CsCdAuS2 (Cmme)
functional: vdW-DF-cx
cell length a: 6.506 Å
b lattice parameter: 13.833 Å
unit cell dimension c: 6.065 Å
experiment: a = 6.583, b = 14.055, c = 6.037 Å (diffraction, on the paper's own axes)